We ran PBEsol on Ti2V2CN [C2/m] and found that its electronic density of states near the Fermi level (within about 0.4 eV) is 0.621 states/eV per atom.

When a neutral As-on-Al antisite in Al2PAs [P-4m2] (32-atom cell) is calculated with r²SCAN, the calculated maximum bandgap in the neighbourhood of the Fermi energy is 0.664 eV and the calculated HOMO-LUMO energy gap ΔE_HL is 0.361 eV.

We ran PBEsol on a (010) slab of monoclinic ordered Hf0.5Zr0.5O2 [P2_1/m] (5.4 Å film) and found that its calculated band gap E_g is 3.05 eV.

We ran HSE06 on cubic cadmium oxide (CdO) [F-43m] and found that its calculated minimum direct energy gap is 0.998 eV. In the lab, CdO (Fm-3m) shows a smallest direct gap of 2.22 eV (polycrystal, optical, degenerate n-type, annealed at 800 C, Burstein shifted, photocurrent spectroscopy).

When Zn2SnO4 [Pbam] is calculated with MACE-MPA-0 (machine-learned potential), the volume is 12.1 A^3/atom.

We ran PET-MAD-S 1.6 (machine-learned potential) on a (001) slab of HfGa2-type Al2Ti (12.0 Å film) and found that its γ_surf is 1.68 J/m².

When a (110) slab of tetragonal ordered WGe0.5Si1.5 [P4mm] (4.6 Å film) is calculated with PBE (remark: doubtful), the electronic density of states near the Fermi level (within about 0.2 eV) is 0.738 states/eV per atom.

When a (010) slab of monoclinic scandium(III) sulfide (Sc2S3) [C2/m] (10.9 Å film) is calculated with PBEsol, the average distance from each atom to its closest neighbor is 2.476 angstrom, the film thickness measured between the outermost atomic centers is 9.131 angstrom and the shortest interatomic contact is 2.423 angstrom.

We ran PBEsol on Ta3VZr4C4N4 [P3m1] and found that its electronic density of states near the Fermi level (within about 0.4 eV) is 0.632 states/eV per atom, its degree of spin polarisation around E_F is 1.47 % and its mixing energy relative to TaZrCN and VZrCN in the P3m1 structure is 5.572 meV atom⁻¹.

When the (001) surface of orthorhombic PtSi [Pnma] (12.0 Å film) is calculated with PBE, the γ_surf is 1.43 J/m².

We ran HSE06 on orthorhombic ordered Ta0.5Nb0.5As [Imm2] and found that its calculated band gap E_g is 0.00 eV.

When a (11-20) slab of trigonal GeSi2C2Sn [P3m1] (3.5 Å film) is calculated with PBEsol, the E_vac − E_CBM is 4.17 eV.

We ran PBE on Heusler TiFe2Sn [Fm-3m] and found that its electronic density of states near the Fermi level (within about 0.4 eV) is 0.361 states/eV per atom.

When monoclinic AlIn5P4As2 [Cm] is calculated with HSE06, the calculated maximum bandgap in the neighbourhood of the Fermi energy is 1.566 eV and the calculated HOMO-LUMO energy gap ΔE_HL is 1.566 eV.

We ran PBE on the neutral V_Pt defect in orthorhombic PtHfSi [Pnma] (24-atom cell, from the pure elements) (remark: doubtful: it includes the strain energy of another functional's geometry) and found that its formation enthalpy is 2.68 eV.

When the neutral Hf_Zr defect in a sheet of SnZrHfSe6 (36-atom cell, from the pure elements) is calculated with SevenNet-0 (machine-learned potential), the formation enthalpy is -0.05 eV.

We ran PBEsol on monoclinic Zn2GeSiN4 [Pc] and found that its VRH shear modulus G is 107.6 GPa, its Hill Young's modulus E_H is 272.4 GPa and its VRH Poisson's ratio is 0.266.

When a (111) thin film of nickel disilicide (NiSi2) (about 9 Å thick) is calculated with PBE, the calculated band gap E_g is 0.00 eV.

We ran PBE on the (110) surface of NbNO [I41md] (5.6 Å film) and found that its γ_surf is 1.09 J/m².

We ran r²SCAN on a neutral N vacancy in Sr2BN2Br [R-3m] (24-atom cell, from the pure elements) (remark: doubtful: it includes the strain energy of another functional's geometry) and found that its formation enthalpy is 4.35 eV.

We ran PBE on a neutral H interstitial in TiMoN2 [P-3m1] (under +0.5% of biaxial strain in the (0001) plane, 36-atom cell) and found that its electronic density of states near the Fermi level (within about 0.4 eV) is 0.336 states/eV per atom.

When chalcopyrite copper aluminum disulfide is calculated with PBEsol, the a is 5.258 angstrom and the c-axis lattice parameter is 10.46 angstrom. In experiments on it, a = 5.334, c = 10.444 Å (diffraction).

When a (10-10) slab of trigonal TiHf2N3 [P-3m1] (8.2 Å film) is calculated with PBE, the electron work function is 4.03 eV.

When the neutral Hf_Nb defect (site 1 of 2) in triclinic Nb2ZrHf2S10 [P1] (30-atom cell) is calculated with PBEsol, the electronic density of states near the Fermi level (within about 0.4 eV) is 0.250 states/eV per atom.

We ran PBEsol on the Au_Fe defect in tetragonal FeMnTi2 [P4/mmm] (under +1.5% of biaxial strain in the (001) plane, 1 in 8) and found that its electronic density of states near the Fermi level (within about 0.4 eV) is 0.711 states/eV per atom, its degree of spin polarisation around E_F is -25.42 %, its total spin magnetic moment of the cell is 3.04 μB and its largest single-site spin moment (m_max) is 0.691 μB.

When a (010) slab of orthorhombic ordered Ta0.25Nb0.75O2 [Cmmm] (10.5 Å film) is calculated with PBE, the electronic density of states near the Fermi level (within about 0.2 eV) is 0.464 states/eV per atom.

We ran PBE on a (11-20) slab of rhombohedral HgBaO2 [R-3m] (8.4 Å film) and found that its average distance from each atom to its closest neighbor is 2.143 angstrom, its film thickness measured between the outermost atomic centers is 5.990 angstrom and its shortest interatomic contact is 1.984 angstrom.

We ran SCAN on orthorhombic Ga3P2As [Imm2] and found that its calculated minimum direct energy gap is 1.459 eV.

When the Ti_V defect in trigonal VSc2N3 [P-3m1] (1 in 4) is calculated with LDA, the electronic density of states near the Fermi level (within about 0.4 eV) is 0.319 states/eV per atom.

When the Cd_Al defect in delafossite copper aluminum oxide [R-3m] (1 in 7) is calculated with r²SCAN, the calculated maximum bandgap in the neighbourhood of the Fermi energy is 2.054 eV and the calculated HOMO-LUMO energy gap ΔE_HL is 0.000 eV.

We ran LDA on a (111) slab of L12 Co3Ta (4.1 Å film) and found that its electron work function is 5.06 eV.

When a sheet of Ta2WS6 [Cm] (2 layers) is calculated with PBE+D3(BJ), the electron work function is 5.90 eV.